With DFT-r2SCAN, we obtain for InS<sub>2</sub>BrO<sub>8</sub> (C2/m, No. 12) a volume per atom of 16.4 Å^3/atom.

Calculations on Li<sub>2</sub>Pb<sub>3</sub>NpS<sub>6</sub> (C2/m, No. 12) with DFT-r2SCAN yield a volume per atom of 23.7 Å^3/atom.

In experiments on Ag3Sn (Pmmn), the volume is 18.49 Å³/atom (diffraction). Calculations on Ag<sub>3</sub>Sn (P-6m2, No. 187) with DFT-r2SCAN yield a volume per atom of 19.6 Å^3/atom.

Calculations on LaBi<sub>3</sub>O<sub>4</sub>Br<sub>4</sub> (Amm2, No. 38) with r2SCAN+rVV10 yield a volume per atom of 21.0 Å^3/atom.

With r2SCAN+rVV10, we obtain for Gd<sub>4</sub>CoAt<sub>5</sub> (P-1, No. 2) a volume per atom of 35.8 Å^3/atom.

In experiments on CuScS2 (P3m1), the volume is 18.40 Å³/atom (diffraction). Calculations on CuScS2 (P2/m) with DFT-r2SCAN yield a volume per atom of 18.1 Å^3/atom.

Calculations on MgZr2N (R-3m) with DFT-r2SCAN yield a volume per atom of 18.0 Å^3/atom.

Calculations on BaAu<sub>10</sub>Sb (Pmmm, No. 47) with DFT-r2SCAN yield a volume per atom of 21.4 Å^3/atom.